Calculated properties

1. cubic SrF2 in Fm-3m, at 8 GPa: GW (G0W0@PBE) theoretical Eg 10.46 eV
2. NiMo2TiGe8 in Pm, #6, under biaxial strain of -3% in the (010) plane, other dimensions fixed: GGA-PBE theoretical Eg 0.00 eV
3. ordered Sc0.5Ga0.5N in P4/mmm, #123, external pressure of 12 GPa: r2SCAN meta-GGA (remark: doubtful: so small a gap may close between the k-points) theoretical Eg 0.09 eV
4. ZnSiSb2 in R3m, #160: r2SCAN+rVV10 theoretical Eg 0.00 eV
5. Pr2O3 in P-3m1, +0.5% uniaxial strain along [0001]: WC theoretical Eg 0.00 eV; vs measured: unstrained Pr2O3 (P-3m1): band gap 3.9 eV (single crystal, optical absorption edge)
6. strontium titanium oxide in P4mm, #99, under biaxial strain of +1.6% in the (001) plane, other dimensions fixed: r2SCAN meta-GGA theoretical Eg 2.21 eV; vs measured: SrTiO3 (perovskite): band gap 3.2 eV (n-type anode, band-gap light photon energy)
7. manganous pyrophosphate in C2/m, #12, C2/m starting geometry: PBE0 theoretical Eg 5.34 eV
8. ordered Sn0.5Ge1.5SiN4 in Pm, #6: HSE06@PBE theoretical Eg 3.35 eV
9. SnSi2O6 in C2, #5, +1.8% [001]/[010] shear strain: GGA-PBE theoretical Eg 2.94 eV
10. BaSiO3 in Amm2, +2% biaxial strain in the (001) plane: RPBE theoretical Eg 2.32 eV
11. anatase (titania), biaxially strained by +0.75% in the (001) plane: GFN1-xTB (tight binding) theoretical Eg 1.72 eV; vs measured: unstrained TiO2 (anatase, I41/amd): band gap 3.2 eV
12. GaAgCs2F6 in Fm-3m, #225: HSE06 hybrid DFT theoretical Eg 4.68 eV
13. KLi2AuO2 in Imm2: GGA-PBE theoretical Eg 0.71 eV
14. HfSi2N4 in R3m, #160: DFT-LDA theoretical Eg 2.33 eV
15. AlGaS3 in C2/m, #12: HSE06@PBE theoretical Eg 2.63 eV
16. InCsCl3 in P6_3/mmc, #194: DFT-LDA theoretical Eg 0.00 eV; vs measured: InCsCl3 (charge-ordered distorted double perovskite, I4/m): optical gap 2.9 eV (300 K, optical absorbance in diamond anvil cell)